Simulation summary

the (010) Sc6ZnAl5 surface (space group Cmmm, orthorhombic) (14.2 Å film) was studied in r²SCAN+D3(BJ), where its calculated energy band gap equals 0.00 eV.
Within HSEsol, the (010) YNbO4 surface (space group P2/c, monoclinic) (16.2 Å film) is found to have a calculated energy band gap of 4.67 eV. When bulk YNbO4 (monoclinic fergusonite, C2/c) is measured, the band gap is 4.55 eV (powder, UV-vis diffuse reflectance).
the (11-20) hexagonal La2O2S surface (4.0 Å film) was studied in LDA, where its calculated energy band gap equals 2.63 eV.
Within HSEsol, the (010) ZrTiSi4 surface (space group P-1, triclinic) (10.0 Å film) is found to have a calculated energy band gap of 0.00 eV.